With PBEsol, we obtain for RbVCl3 [P63/mmc, No. 194] (remark: not the ground state) a magnetic moment per atom of 0.45 μB/atom. Calculations on MgHgSi2Sb4 [I-4] with PBEsol (remark: without LO-TO splitting) yield a highest-frequency Γ mode without LO–TO splitting of 333 cm⁻¹. Experiment gives C4N6 (Cmce) at ambient pressure a volume of 14.21 Å³/atom (150 K, diffraction). Calculations on C4N6 [Cmce] (at 2 GPa) with rVV10 yield a volume per atom of 12.1 Å^3/atom. Calculations on Mg2La2Ag3AuIn2 [C2] with SevenNet-0 (machine-learned potential) yield a ΔEf of -0.39 eV/atom. Calculations on Mg5HgO6 [C2/m, No. 12] with r²SCAN yield a ρ of 5.633 g/cm^3, an average nearest-neighbour interatomic distance of 2.067 Å, a lattice parameter a of 5.351 Å, a unit cell dimension b of 9.209 Å, a c of 5.331 Å and a conventional unit cell angle β of 110.2 deg. In the lab, PdCoO2 (R-3m) shows a highest zone-centre phonon of 730 cm⁻¹ (delafossite, single crystal). Calculations on delafossite PdCoO2 [R-3m, No. 166] with PBEsol (remark: without LO-TO splitting) yield a highest-frequency Γ mode without LO–TO splitting of 687 cm⁻¹. With HISS, we obtain for In2GaAl2As5 [R3m, No. 160] an electron effective mass of 0.10 m_0. Calculations on W4GaGe [P4/mmm] with HSE06 (remark: doubtful: it includes the strain energy of another functional's geometry) yield a ΔEf of 0.25 eV/atom.